Calculated properties

- scheelite ScVO4, -0.75% biaxial strain in the (001) plane: hybrid DFT (HSE06) calculated smallest direct gap 4.141 eV, E_strained − E_unstrained 1.290 meV per atom, mean in-plane stress (negative in compression) -2.711 GPa [measured: unstrained ScVO4 (I41/amd): optical gap = 3.49 eV (77 K, lowest band of the luminescence excitation spectrum)]
- GaAlBSb3 (Imm2): PET-MAD-S 1.6 (machine-learned potential) lowest q = 0 optical phonon frequency ν_opt (minus sign if imaginary) 61.65 1/cm, κ_l,avg (300 K) 29.22 W/m-K, average κ_L at 300 K (isotopically pure) 30.29 W/m-K
- Mg2CuGaTe4 (I-42m): DFT (r2SCAN) heat of formation -0.67 eV/atom
- CdMg2S2Se (R3m), at 8 GPa: evGW0@r2SCAN calculated smallest direct gap 3.414 eV